| Formula | Space group | Case | Functional | Result | observed |
|---|---|---|---|---|---|
| elemental sulfur | P3221, no. 154 | - | PET-OMat-S (machine-learned potential) | volume per atom 34 Å^3/atom | S (Fddd): volume = 25.52 Å³/atom (diffraction) |
| intermetallic RhPt | P4/mmm, no. 123 | (110) plane strained biaxially by +1.6% | MS2 | mean density of states in a window of roughly ±0.2 eV centred on EF 1.627 states/eV per atom; total energy per atom referenced to zero strain 8.210 meV/atom; average of the two in-plane principal stresses (tension taken as positive) 5.405 GPa | - |
| kieserite-type MgH2SeO5 | - | - | SevenNet-l3i5 (machine-learned potential) | volume per atom 11 Å^3/atom | - |
| intermetallic TiIn | P4/mmm, no. 123 | - | r2SCAN meta-GGA | volume per atom 19 Å^3/atom | - |